1. monoclinic GaAlBSb3 (space group Cm, #8): HSEsol calculated energy band gap 0.75 eV
2. VCuAl, (001) film, approximately 8 Å thick, with Ag on the outermost Cu sites: HISS calculated energy band gap 0.00 eV
3. monoclinic V5Ru2(100) (space group C2/m, #12), film 9.3 angstroms in thickness: hybrid DFT (HSE06) calculated energy band gap 0.00 eV
4. tetragonal PdAl4Si(110) (space group I4_1/amd, #141), film 8.4 angstroms in thickness: r2SCAN+SOC calculated energy band gap 0.00 eV
5. monoclinic In4TeSe2S (space group P2/m, #10): GW (G₀W₀@r2SCAN) calculated energy band gap 1.43 eV
6. Ti2VSi3 (space group Amm2), (010) surface, 3.7 Å film: hybrid DFT (HSE06) calculated energy band gap 0.00 eV
7. monoclinic AgHgS (space group C2/m, #12): DFT (r2SCAN) calculated energy band gap 1.23 eV
8. hexagonal Sr2Zn6Ga3 (space group P-62m, #189): hybrid DFT (HSE06) calculated energy band gap 0.00 eV
9. hexagonal Hf5MoN6 (space group P-62m, #189): HLE17 calculated energy band gap 0.00 eV
10. Li2ZnCdAs2 (space group P-4m2): HSEsol calculated energy band gap 1.06 eV
11. tetragonal Y5PtAu4(101) (space group P4/mmm, #123), film 3.5 angstroms in thickness: HSE12s calculated energy band gap 0.00 eV
12. LaCuS2 (space group P3m1), (11-20) surface, 12.1 Å film: HSE12 calculated energy band gap 2.81 eV
13. cubic W4AlSe8 (space group F-43m, #216): hybrid DFT (HSE06) calculated energy band gap 0.00 eV
14. tetragonal V5Sb4 (space group I4/m, #87): hybrid DFT (HSE06) calculated energy band gap 0.00 eV
15. CaPdBi, (100) film, thickness ≈ 11 Å, indices referred to the ordered cell, Sb substituted for the outermost Bi: hybrid DFT (HSE06) calculated energy band gap 0.00 eV
16. rhombohedral Ta3V3Nb (space group R-3, #148): r2SCAN+SOC calculated energy band gap 0.00 eV
17. tetragonal Rb2CrCl4(100) (space group I4/mmm, #139), film 5.0 angstroms in thickness: DFT (PBEsol) calculated energy band gap 0.17 eV
18. trigonal Zr2Ni4GaSb(10-10) (space group P-3m1, #164), film 3.6 angstroms in thickness: HSE03+SOC calculated energy band gap 0.00 eV
19. KCrOsO6 (space group P312), (11-20) surface, 7.6 Å film: DFT (r2SCAN) (remark: not the ground state) calculated energy band gap 0.47 eV
20. monoclinic MoO3 (space group Cc, #9): CAM-B3LYP calculated energy band gap 6.18 eV; vs experimental value: MoO3 (Pnma): band gap = 2.8 eV (powder, diffuse reflectance)
21. tetragonal CaCdGe (space group P4/nmm, #129): SG4 calculated energy band gap 0.00 eV
22. hexagonal Sc3Pt2Sn3(10-10) (space group P-62m, #189), film 19.3 angstroms in thickness: DFT (PBEsol) calculated energy band gap 0.00 eV
23. trigonal RbPtO6I (space group P312, #149): TM calculated energy band gap 2.42 eV
24. Ti2Cu3Si (space group P63/mmc): hybrid DFT (HSE06) calculated energy band gap 0.00 eV
25. rhombohedral Au2SnSb2 (space group R-3m, #166): hybrid DFT (HSE06) calculated energy band gap 0.00 eV
26. Au2AgIn (space group I-4m2), (100) surface, 6.1 Å film: hybrid DFT (HSE06) calculated energy band gap 0.00 eV
27. rhombohedral NaLiMgCoF6 (space group R3, #146): hybrid DFT (HSE06) calculated energy band gap 5.23 eV
28. tetragonal MoPt (space group P4/mmm, #123): DFT-LDA calculated energy band gap 0.00 eV
29. Ag, (311) film, approximately 10 Å thick, with Al on the outermost Ag sites: hybrid DFT (HSE06) calculated energy band gap 0.00 eV
30. L12 YPd3(111), film 9.4 angstroms in thickness: MS1 calculated energy band gap 0.00 eV; vs experimental value: bulk YPd3 (Pm-3m): band gap = 0 eV (a metal, no gap)
31. trigonal Sn3SeTe2(11-20) (space group P-3m1, #164), film 8.7 angstroms in thickness: hybrid DFT (HSE06) calculated energy band gap 1.07 eV
32. SrAu2AgGe, (010) film, ~9 Å thick ({100} of the parent tetragonal lattice), outermost Ge replaced by Pb: optB86b-vdW calculated energy band gap 0.00 eV